Task: estimate the GFN1-xTB (tight binding) result for trigonal Al1 Ga3 P4 in P3m1.
Answer: volume per atom 22.2 Å3/atom

Q: What does RPBE give for trigonal Fe1 Mn1 Te2 in P-3m1 (remark: doubtful)?
A: The volume per atom is 23.3 Å3/atom.

Task: estimate the PET-MAD-S 1.6 (machine-learned potential) result for orthorhombic Hf5 Pt6 Zr5 in Amm2 (ε_biax = +0.5% in the (001) plane).
Answer: volume per atom 19.6 Å3/atom

Q: What does PBEsol give for trigonal Cd2 Mg1 O4 Zn1 in P3m1 (ε_biax = -1.5% in the (0001) plane)?
A: The volume per atom is 13.8 Å3/atom.

Q: What does PBEsol give for rhombohedral C1 Hf2 N1 in R-3m (ε_biax = -1% in the (0001) plane)?
A: The volume per atom is 11.6 Å3/atom.

Task: estimate the PBEsol result for tetragonal BaSe3 (barium triselenide) in P-421m (ε_biax = +2.25% in the (001) plane).
Answer: volume per atom 27.7 Å3/atom
When unstrained BaSe3 (P-421m) is measured, the volume is 28.15 Å³/atom (diffraction).

Q: What does SevenNet-l3i5 (machine-learned potential) give for GeHfO4 in P21/m (+3% uniaxial strain along [100])?
A: The volume per atom is 18.1 Å3/atom.
When unstrained GeHfO4 (I41/a) is measured, the volume is 10.34 Å³/atom (diffraction).

Task: estimate the PET-OMat-S+D3(BJ) (machine-learned potential) result for trigonal BiI3 (bismuth iodide) in P-3.
Answer: volume per atom 45.1 Å3/atom
Measurements on BiI3 (P-3) find a volume of 41.94 Å³/atom (diffraction).

Task: estimate the SevenNet-0 (machine-learned potential) result for BaMnAu2 in P4/mmm (-1% biaxial strain in the (110) plane).
Answer: volume per atom 24.4 Å3/atom

Q: What does PBEsol give for rhombohedral LiBiO3 (lithium bismuthate) in R-3c (external pressure of 8 GPa)?
A: The volume per atom is 11.3 Å3/atom.

Q: What does PET-OMAD-S+D3(BJ) (machine-learned potential) give for rhombohedral Li1 Na1 S6 Ta2 in R32?
A: The volume per atom is 19.2 Å3/atom.

Q: What does MACE-MPA-0 (machine-learned potential) give for C54 titanium digermanide?
A: The volume per atom is 16.0 Å3/atom.
When TiGe2 (Fddd) is measured, the volume is 15.97 Å³/atom (diffraction).

Q: What does PBE give for tetragonal Ge1 Pb1 in I-4m2?
A: The volume per atom is 26.4 Å3/atom.

Q: What does PET-OMat-S (machine-learned potential) give for hexagonal C1 Cr2 N1 in P-6m2 (ε_biax = +1.2% in the (10-10) plane)?
A: The volume per atom is 8.3 Å3/atom.

Task: estimate the PBEsol result for tetragonal Fe1 Ge1 Ni2 in P4/mmm (ε_biax = +2% in the (001) plane) (remark: not the ground state).
Answer: volume per atom 11.4 Å3/atom

Q: What does PBE give for orthorhombic O8 Si3 Ti1 in Cmmm?
A: The volume per atom is 8.7 Å3/atom.